[PBE] tetragonal MgF2 in P-4m2: computed VBM–CBM gap = 6.67 eV [observed: MgF2 (P42/mnm): band gap = 12.4 eV (reflectance)]
[HSE06] monoclinic Pb2ZnMoO6 in Cm: computed VBM–CBM gap = 2.60 eV
[HSE06] Hg3TiS2F6 in P-3m1: computed VBM–CBM gap = 4.17 eV
[r²SCAN] tetragonal Ta5Ni4P4 in I4/m: computed VBM–CBM gap = 0.00 eV